First-principles data

| formula | space group | system | method | remark | ΔHf [eV/atom] | lab value |
|---|---|---|---|---|---|---|
| AgPAsI | Pmm2 | - | PBEsol | - | 0.2 | - |
| PtMoSe2Te2 | P3m1 | - | PBE+D3(BJ) | - | -0.2 | - |
| Sm3NiAlS7 | P63 | - | PBE | - | -1.9 | - |
| hexagonal Ge2Sb2Te5 | P-3m1 | - | r²SCAN | doubtful: it includes the strain energy of another functional's geometry | -0.1 | formation enthalpy -96.16 kJ/mol (layered tetradymite-like, 298 K, silver-saturated, extrapolated from 455-505 K, EMF of galvanic cells) |
| SnTi5N8 | R-3m | - | PBEsol | doubtful: it includes the strain energy of another functional's geometry | -1.2 | - |
| ZrWSi2 | Pmmm | - | PET-OMAD-S (machine-learned potential) | - | -0.2 | - |
| CuZn2O3 | P3m1 | P3m1 order with 33% unlike pairs | SevenNet-0 (machine-learned potential) | - | -1.1 | - |
| MgMnSn2H6 | Amm2 | - | MACE-MPA-0 (machine-learned potential) | - | 0.2 | - |
| Ti2Ag | I4/mmm | - | PBEsol | - | -0.1 | formation enthalpy -6.901 kJ/mol (powder, direct synthesis calorimetry) |
| RbLaAl2Ge2 | Pmm2 | - | PET-MAD-S 1.6 (machine-learned potential) | - | -0.4 | - |
| CaSn2O5 | Cmcm | - | SevenNet-l3i5 (machine-learned potential) | - | -2.0 | - |
| Nb3AsP2 | Cm | Cm order with 25% unlike pairs | PBEsol | doubtful: it includes the strain energy of another functional's geometry | -1.0 | - |
| Ga2NAs | P3m1 | - | PET-OMAD-S (machine-learned potential) | - | -0.1 | - |
| RhAl | R-3m | - | PET-OMat-S (machine-learned potential) | - | -0.7 | RhAl (Pm-3m): formation enthalpy -212.7 kJ/mol, or -1.102 eV/atom (powder, direct synthesis calorimetry) |
| Ag6STeCl2 | C2 | - | PBE | - | -0.2 | - |
| InB2N3 | P-6m2 | - | MACE-MPA-0 (machine-learned potential) | doubtful: it includes the strain energy of another functional's geometry | -0.1 | - |